[PET-OMat-S (machine-learned potential)] Rb4PtAs2 [R-3m]: Hill-averaged shear modulus GH = 6.08 GPa, Hill-averaged Young's modulus = 15.90 GPa, elastic constant C11 = 23.50 GPa, elastic constant C12 = 10.46 GPa, elastic constant C13 = 7.43 GPa, elastic constant C33 = 26.88 GPa
[MACE-MPA-0 (machine-learned potential)] Au5 Hf1 Zn4 [P4/mmm], -2% biaxial strain parallel to (001): elastic strain energy = 2.665 meV per atom, mean in-plane stress σ∥ (positive = tensile) = -1.198 GPa
[PET-OMat-S (machine-learned potential)] Mn3 Nb1 Zn8 [P3m1], at 15 GPa: mean atomic volume = 12.7 Å³ per atom
[LC-ωPBE] O8 Si1 Sr1 Ta1 V1 [P3]: calculated energy gap = 10.10 eV
[r²SCAN] Ni3 Pd2 Pt2 [Cmmm], lattice fixed to that of Co₂Pt₂Ni₃: magnetic moment = 0.51 Bohr magnetons per atom
[LDA] C₅H₃Br₂N [Fmm2] (remark: without LO-TO splitting): highest-frequency Γ mode without LO–TO splitting = 3051 cm-1
[WC] FeNiSe4 [P21/c] (remark: doubtful: it includes the strain energy of another functional's geometry): E_form = -0.36 eV/atom
[SevenNet-l3i5 (machine-learned potential)] As1 Nb1 [I4₁md], lattice fixed to that of NbP: elastic constant C44 = 75.19 GPa, VRH Poisson's ratio = 0.369, longitudinal acoustic velocity (polycrystalline average) = 6.745 km s⁻¹, S-wave velocity of the polycrystalline material = 3.073 km s⁻¹, Debye temperature from elastic constants = 408.2 K; vs expt.: unstrained As1 Nb1 (Weyl semimetal phase, I41md): Debye temperature 450 K (single crystal, calorimetric, thermal relaxation calorimetry)
[SevenNet-0 (machine-learned potential)] La1 Rb2 Te4 Y1 [P2/m] (remark: without LO-TO splitting): highest-frequency Γ mode without LO–TO splitting = 132 cm-1
[HSE06+D3] C₄H₁₂I₄N₂ [P1̄], at 3 GPa (remark: doubtful): effective mass of electrons = 1.17 m_e
[HLE17] MgCoAl4O8 [F-43m] (remark: doubtful): effective mass of electrons = 3.80 m_e
[r²SCAN+D3(BJ)] C6H10Cl4N4Pd [P-1]: density = 2.093 g cm⁻³, average nearest-neighbour interatomic distance = 1.276 Å, unit cell dimension a = 6.944 Å, lattice constant b = 7.094 Å, lattice parameter c = 7.123 Å, mean bond length between the Pd site and its 4 nearest neighbours = 2.315 Å
[r²SCAN+D3(BJ)] C₁₆H₁₀O₄S₁₀ [P1̄]: unit cell dimension a = 8.068 Å, lattice constant b = 9.288 Å, lattice parameter c = 14.67 Å, density = 1.836 g cm⁻³, average nearest-neighbour interatomic distance = 1.341 Å, minimum first-shell coordination distance d_min of C = 1.084 Å; vs expt.: a = 8.117, b = 9.283, c = 14.75 Å (single crystal, 110 K, single-crystal X-ray diffraction, on the paper's own axes)
[rVV10] C₆H₆BrN [P2₁/m] (remark: without LO-TO splitting): highest-frequency Γ mode without LO–TO splitting = 3127 cm-1
[MACE-MPA-0 (machine-learned potential)] Co5 Mn1 P1 [P4/mmm] (remark: without LO-TO splitting): highest-frequency Γ mode without LO–TO splitting = 381 cm-1
[WC] Ce2AgAuGe2 [P3m1] (remark: doubtful: it includes the strain energy of another functional's geometry): E_form = -0.62 eV/atom
[MACE-MPA-0 (machine-learned potential)] Cu3 Ni3 Ru1 [I4mm] (remark: without LO-TO splitting): highest-frequency Γ mode without LO–TO splitting = 259 cm-1
[HSE06] H5 In1 Mg1 [Immm]: calculated energy gap = 2.11 eV
[r²SCAN] Au1 Ca1 Sb1 [P6₃mc], under biaxial strain of +2.4% in the (101̄0) plane, other dimensions fixed: average nearest-neighbour interatomic distance = 2.905 Å, minimum first-shell coordination distance d_min of Au = 2.731 Å, maximum first-shell Au–neighbour separation r_max = 3.498 Å
[r²SCAN] gamma-Li₃PO₄: calculated lowest direct bandgap = 6.697 eV; vs expt.: band gap 8.0 eV (γ, single crystal)
[LDA] S2 Se1 Sn1 Te1 V1 [Cm]: mean density of states in a window of roughly ±0.4 eV centred on EF = 0.617 states/eV per atom, spin polarization near EF = 31.33 %, largest atomic spin magnetic moment = 0.938 μ_B
[rev-vdW-DF2] Ag1 Zn1 Zr1 [P6̄2m]: calculated energy gap = 0.00 eV
[PBEsol+DMFT] Pd3In [Fm-3m], on the lattice of Pd3Al: calculated energy gap = 0.00 eV
[r²SCAN] PtPd3Ni4 [Cm], spins ferromagnetic: mean density of states in a window of roughly ±0.4 eV centred on EF = 0.834 states/eV per atom, spin polarization near EF = -61.31 %, largest atomic spin magnetic moment = 0.969 μ_B